Simulation summary

| Formula | Symmetry | Case | Theory | Result | observed |
|---|---|---|---|---|---|
| CaCdF₄ | P4/mmm, tetragonal | (100) biaxial strain, ε = -1.6% | DFT-LDA | volume 13 Å³ per atom | - |
| Mo₃NbS₆Se₂ | Pm, monoclinic | - | PBE+D3(BJ) | volume 18 Å³ per atom | - |
| ordered Hf₀.₇₅Zr₀.₂₅S₂ | C2/m, monoclinic | +2% strain applied along the [001] axis | CHGNet 0.3.0+D3(BJ) (machine-learned potential) | volume 22 Å³ per atom | - |
| CuMg₂O₃ | Immm, orthorhombic | +1.6% strain applied along the [010] axis | MACE-MPA-0 (machine-learned potential) | energy relative to the unstrained cell 1.104 meV/atom; uniaxial stress, positive in tension 2.228 GPa | - |
| Cr3Si | Pm-3n | +6.75% shear strain between [110] and [001] | GGA-PBEsol | density of states within about 0.2 eV of the Fermi level 0.687 states/eV per atom; energy relative to the unstrained cell 24.67 meV/atom; shear stress 10.39 GPa | - |
| IrPt3GeSi3 | Pm | - | PET-OMat-S (machine-learned potential) | energy of formation -0.6 eV per atom | - |
| Se₂Zr | P3̄m1, trigonal | - | PBE+D3(BJ) | volume 24 Å³ per atom | - |
| CoIr₂Si₆ | Immm, orthorhombic | - | PET-OMat-S (machine-learned potential) | energy of formation -0.5 eV per atom | - |
| CdPbTe₂ | R3̄m, rhombohedral | (0001) biaxial strain, ε = +1.5% | GGA-PBEsol | lattice constant a 4.471 Å; lattice constant c 21.11 Å; density 7.835 g/cm³; mean distance to the nearest neighbour 3.083 Å; shortest distance from Cd to its first shell of neighbours 3.039 Å; longest distance from Cd to its first shell of neighbours 3.039 Å | - |
| ordered MoS₀.₅Se₁.₅ | P6̄m2, hexagonal | (0001) biaxial strain, ε = -0.5% | PBE+D3(BJ) | volume 19 Å³ per atom | - |
| ferroelectric LiO₃Ta | - | (0001) biaxial strain, ε = +2.4% | GGA-PBE | volume 11 Å³ per atom | unstrained LiO3Ta (R3c): volume = 10.57 Å³/atom (293 K, diffraction) |
| HfN₄Ti₂Zr | Pmmm, orthorhombic | (010) biaxial strain, ε = +0.8% | r²SCAN | density of states within about 0.2 eV of the Fermi level 0.411 states/eV per atom; energy relative to the unstrained cell 2.603 meV/atom; mean in-plane stress, positive in tension 4.678 GPa | - |